* hcp elemental rhodium (P6<sub>3</sub>/mmc), at 4 GPa: GFN1-xTB (tight binding) atomic volume 14.1 Å³ per atom [experiment: Rh (Fm-3m) at ambient pressure: volume = 13.75 Å³/atom (diffraction)]
* silver mercuric iodide (P-42m): PET-MAD-S 1.6 (machine-learned potential) atomic volume 38.2 Å³ per atom [experiment: volume = 36.41 Å³/atom (diffraction)]
* Co5Al (Cmmm): EAM (force field) lowest q = 0 optical phonon frequency ν<sub>opt</sub> (minus sign if imaginary) 161.2 cm^-1
* GaAsO<sub>3</sub> (R3m): DFT-LDA conduction-band effective mass 0.37 m_0
* barium gold magnesium silicide (BaAuMg<sub>2</sub>Si) (I4mm): DFT (PBEsol) elastic constant C<sub>33</sub> 86.56 GPa, elastic constant C<sub>44</sub> 33.48 GPa, direction-averaged Drude plasma frequency 4.234 eV, Drude plasma frequency for light polarized in the basal plane 3.791 eV, Drude ħω_p (c-axis component) 5.003 eV, ρ × λ (directional average) 18.17 10⁻¹⁶ Ω m²
* MgTiZn2 (Fm-3m): DFT (PBEsol) bulk elastic modulus 91 GPa
* Ga<sub>4</sub>AlN<sub>4</sub>P (R3m): DFT (r2SCAN) formation energy -0.58 eV atom⁻¹
* ordered KAgCdSe<sub>1.5</sub>S<sub>0.5</sub> (P1): DFT (r2SCAN) average high-frequency dielectric constant 4.792, orientationally averaged refractive index in the long-wavelength limit 2.189
* α-ditantalum carbide (P-3m1): BEEF-vdW atomic volume 14.0 Å³ per atom [experiment: volume = 13.77 Å³/atom (293 K, diffraction)]
* HfTi2SnC4 (P3m1): DFT (PBEsol) Voigt–Reuss–Hill shear modulus 50.95 GPa, VRH Young's modulus 137.6 GPa, elastic constant C<sub>11</sub> 247.5 GPa, elastic constant C<sub>12</sub> 148.7 GPa, elastic constant C<sub>13</sub> 117.8 GPa
* rubidium rhodium telluride (RbRhTe<sub>2</sub>) (R3m): DFT (PBEsol) (remark: without LO-TO splitting) top zone-centre optical mode 203 cm^-1
* Pd-Mg compound Pd<sub>5</sub>Mg (P-62m): PET-MAD-S 1.6 (machine-learned potential) atomic volume 15.1 Å³ per atom
* CdHOF (Pmn2<sub>1</sub>): DFT (r2SCAN) density ρ 5.357 g cm⁻³, mean nearest-neighbour (NN) spacing 1.492 Å, a 3.452 Å, lattice parameter b 5.510 Å, unit-cell parameter c 4.838 Å, average distance d<sub>avg</sub> from Cd to the 6 nearest atoms 2.289 Å
* Sc<sub>2</sub>GeSb<sub>2</sub>Te<sub>7</sub> (P-3m1): DFT (r2SCAN) theoretical min. direct gap 0.529 eV
* BaZrRhAl (F-43m): DFT (r2SCAN) formation energy 0.06 eV atom⁻¹
* Sc-Ni-Cu compound Sc<sub>3</sub>NiCu<sub>2</sub> (Cmmm), -1.5% (001) biaxial strain: DFT-LDA theoretical energy gap 0.00 eV
* Rh-Au-Zn compound Rh<sub>2</sub>AuZn<sub>3</sub> (Cmmm): SevenNet-l3i5 (machine-learned potential) atomic volume 14.6 Å³ per atom
* Ga3AlNAs3 (Pm), +1% biaxial strain in the (001) plane: r2SCAN+D3(BJ) atomic volume 19.2 Å³ per atom
* strontium hexafluoroplumbate(IV) (R-3), lattice fixed to that of SrSnF<sub>6</sub>: r2SCAN0 theoretical energy gap 7.49 eV
* Ti-Pt-Ni-Zn compound TiPtNiZn (I-4m2): DFT (PBEsol) atomic volume 13.3 Å³ per atom
* Mo-Cu-Al compound Mo<sub>3</sub>Cu<sub>2</sub>Al<sub>3</sub> (P3m1): DFT (PBEsol) bulk resistivity at room temperature 83.6 μΩ·cm
* ordered In<sub>0.5</sub>Ga<sub>0.5</sub>As (R-3m): DFT (PBEsol) atomic volume 25.8 Å³ per atom
* Sr2CdC3N6 (C2/m): DFT (PBEsol) bulk elastic modulus 72 GPa
* copper tin arsenide (CuSnAs<sub>2</sub>) (I-42d): MACE-MPA-0 (machine-learned potential) (remark: without LO-TO splitting) top zone-centre optical mode 228 cm^-1